Calculations on V2BiYO8 (space group I-4m2, #119) with GLLB-SC yield a theoretical Eg (GLLB-SC) of 4.14 eV. Experimentally, Bi0.5Y0.5VO4 (alloy, I41/amd) has a band gap of 2.7 eV (diffuse reflectance onset).